Simulation summary

Q: What does PBEsol give for LuRhCo [Imma] ((001)-plane biaxial strain: -1.5%)?
A: The DOS near E$_F$ (about ±0.2 eV) is 1.013 states/eV per atom, the spin polarization near E$_F$ is -20.09 %, the maximum atom-resolved spin moment is 0.637 μB, the elastic strain energy is 4.911 meV per atom and the mean in-plane stress σ$_∥$ (positive = tensile) is -3.649 GPa.

Q: What does SevenNet-l3i5 (machine-learned potential) give for BiTiO3 [R3m]?
A: The bulk modulus B$_0$ is 86 GPa.

Q: What does PBEsol give for Sc$_2$GaAlO$_6$ [Cm]?
A: The cell volume per atom is 11 Å³/atom.

Q: What does LDA give for HgZnSeTe [R3m] (in the CdZnSeTe lattice)?
A: The wavenumber of the lowest-lying optical phonon at the Brillouin zone centre (negative if imaginary) is 30.29 cm-1.

Task: estimate the PET-OMat-S (machine-learned potential) result for Mg$_2$TeS [Cm].
Answer: cell volume per atom 28 Å³/atom

Q: What does PBE give for Al$_8$P$_7$As [Pmm2] (-1% [010] uniaxial strain)?
A: The theoretical minimum direct energy gap is 1.540 eV.

Q: What does PBE give for Sr$_2$TiHfO$_6$ [Amm2] ((001)-plane biaxial strain: -2%)?
A: The elastic strain energy is 11.05 meV per atom and the mean in-plane stress σ$_∥$ (positive = tensile) is -6.543 GPa.

Task: estimate the PBE result for Mg$_6$CdS$_7$ [R$\bar{3}$m] (in the Mg$_6$ZnS$_7$ lattice).
Answer: mean nearest-neighbour (NN) spacing 2.595 angstrom and ⟨d$_{NN}$⟩ (Cd site, 6-fold coordination) 2.690 angstrom

Task: estimate the HSE06@PBE result for tetragonal potassium sodium bismuth fluoride K2NaBiF6 [P4/mmm].
Answer: theoretical band gap 4.5 eV

Task: estimate the PBE result for tetragonal La2CoO4 [I4/mmm] (spins alternating (101) planes).
Answer: net magnetic moment μ 0.0 μ_B/atom

Q: What does rev-vdW-DF2 give for shandite-type Ni3Sn2S2 [R-3m] (at 20 GPa)?
A: The DOS near E$_F$ (about ±0.2 eV) is 0.464 states/eV per atom.

Q: What does PET-OMat-S (machine-learned potential) give for a two-dimensional crystal of Hf$_2$TiSe$_6$ (uniaxial Δa/a$_0$ = +2%, with a the shortest lattice vector)?
A: The elastic strain energy is 2.989 meV per atom and the uniaxial membrane stress (negative in compression) is 1.199 N/m.

Q: What does PBEsol give for CdGeNSb [P3m1]?
A: The formation energy per atom is 0.3 eV per atom.

Task: estimate the PBE result for a two-dimensional crystal of Fe$_2$PCl (remark: doubtful).
Answer: electron work function 5.5 eV

Task: estimate the vdW-DF-cx result for α-Ti.
Answer: theoretical band gap 0.0 eV
Measurements on it find a band gap of 0 eV (a metal, no gap).

Task: estimate the r2SCAN result for SrCr$_2$As$_2$ [I4/mmm] (+1.2% [001] uniaxial strain) (remark: doubtful: it relaxed to a cell whose proportions differ from the given one's by over 8%).
Answer: cell volume per atom 21 Å³/atom

Task: estimate the LDA result for Mn$_2$Te$_3$ [R$\bar{3}$c] ((0001)-plane biaxial strain: -0.8%).
Answer: theoretical band gap 0.0 eV

Task: estimate the LDA result for Hf$_2$TiMoSi$_4$ [Pmmm] (P = 16 GPa).
Answer: theoretical band gap 0.0 eV

Q: What does r2SCAN give for alpha-cristobalite SiO$_2$ [P4$_1$2$_1$2]?
A: The static dielectric constant κ is 4.
Experimentally, it has a static permittivity of 3.81 (cristobalite, ceramic, microwave frequency).

Task: estimate the PBE result for LiCr$_2$InF$_8$ [I422] ((001)-plane biaxial strain: +1.2%).
Answer: lattice strain Δd/d$_0$ of the (001) planes -0.594 %

Q: What does PBEsol give for PtPdGeSi [Pmc2$_1$] (in the PtNiGeSi lattice)?
A: The theoretical band gap is 0.0 eV.

Task: estimate the PBE result for InGaAs2 [R-3m] (-1.6% biaxial strain in the (0001) plane).
Answer: DOS near E$_F$ (about ±0.2 eV) 0.570 states/eV per atom, mean magnitude of the group velocity on the Fermi surface 7.455 10⁵ m/s, elastic strain energy 2.384 meV per atom and mean in-plane stress σ$_∥$ (positive = tensile) -1.090 GPa

Task: estimate the CHGNet 0.3.0 (machine-learned potential) result for Pb$_2$GaTaN$_4$ [P4mm] (remark: doubtful: it relaxed to a cell whose proportions differ from the given one's by over 8%).
Answer: cell volume per atom 16 Å³/atom

Q: What does r2SCAN give for Hf$_2$MoN$_3$ [P$\bar{3}$m1] ((0001)-plane biaxial strain: +2.4%)?
A: The cell volume per atom is 11 Å³/atom.